First-principles data

Q: What does rev-vdW-DF2 give for tetragonal SrI2F [P4/nmm, tetragonal]?
A: The density is 4.73 g/cm^3, the energy relative to competing phases is 64 meV atom⁻¹ and the electronic DOS g(EF) is 0.11 per eV per atom.

Task: estimate the DFT-r2SCAN result for orthorhombic BaCuScSe3 [Cmcm, orthorhombic].
Answer: computed Kane energy at the minimum direct band gap 0.02 eV

Task: estimate the DFT-PBEsol result for trigonal Ni2In3 [P-3m1, trigonal].
Answer: density 8.86 g/cm^3 and electronic DOS g(EF) 0.33 per eV per atom

Q: What does r2SCAN+rVV10 give for La2ThBe3Si3 [P63/mcm]?
A: The density is 5.77 g/cm^3, the energy relative to competing phases is 8 meV atom⁻¹, the E_coh per atom is 5.18 eV atom⁻¹ and the electronic DOS g(EF) is 0.51 per eV per atom.

Q: What does DFT-HSE06 give for orthorhombic Rb2TlSn3F9 [Amm2, orthorhombic]?
A: The computed direct band gap is 4.48 eV and the computed Eg (with SOC) is 4.16 eV.

Q: What does DFT-HSE06 give for HgIn2Se4 [I-4]?
A: The computed direct band gap is 1.46 eV.
In experiments on it, the band gap is 1.58 eV (experimental column of Table 2).

Q: What does a learned potential, at 300 K with vibrations, on a structure that the potential relaxed and DFT didn't give for tetragonal HoPd4Ge3 [P4/mmm, tetragonal]?
A: The volume at 300 K from a machine-learned potential including vibrational effects is 17.20 Å³/atom.

Task: estimate the DFT-r2SCAN result for monoclinic ZnGa2AsP2H3Se [P2_1, monoclinic].
Answer: lowest direct bandgap of the r²SCAN bands used as model input 2.21 eV

Q: What does DFT-r2SCAN give for orthorhombic RbB2F7 [Imm2, orthorhombic]?
A: The electronic contribution to the dielectric constant is 1.67.

Q: What does DFT-r2SCAN give for ThIrAu [I4/mmm]?
A: The magnetic moment is 0.00 Bohr magnetons per atom.

Task: estimate the anisotropic Eliashberg theory in r2SCAN result for LiRh6SiP3 [P-6m2].
Answer: superconducting transition temperature from anisotropic Eliashberg theory with the r2SCAN functional 1.0 K

Task: estimate the r2SCAN+rVV10 result for rhombohedral PtZnSn [R-3m, rhombohedral].
Answer: volume 19.4 Å³/atom

Task: estimate the r2SCAN, of the electrons alone result for tetragonal HgCdGeTe4 [I-4, tetragonal].
Answer: refr. index 3.354 and Δn 0.018

Task: estimate the crystal optics for second-harmonic generation (r2SCAN's bands, shifted to HSE06's gap) result for tetragonal Rb2CdTiO4 [I-4, tetragonal] (wavelength: 1064).
Answer: walk-off angle ρ for the best phase-matched direction at 1064 nm 1.3 °, optical birefringence at 1064 nm 0.040 and minimum phase-matchable second-harmonic wavelength λSH 450 nm

Task: estimate the DFT-PBEsol result for monoclinic BiGaO3 [Cm, monoclinic].
Answer: density 8.39 g/cm^3

Q: What does DFT-r2SCAN give for tetragonal Sc2CO [P4/mmm, tetragonal]?
A: The r2SCAN electron-phonon resistivity at 300 K in the lowest-resistivity direction is 19.13 uOhm cm, the resistivity anisotropy ρ_max/ρ_min (r2SCAN) is 1.03, the r2SCAN electron-phonon resistivity at 77 K in the Ziman approximation is 0.60 uOhm cm, the temperature coefficient of resistivity (TCR) due to electron-phonon scattering at 300 K, calculated with r2SCAN is 0.52 % per K, the τ_Drude(300 K) is 36.2 fs and the r2SCAN plasma frequency is 2.65 eV.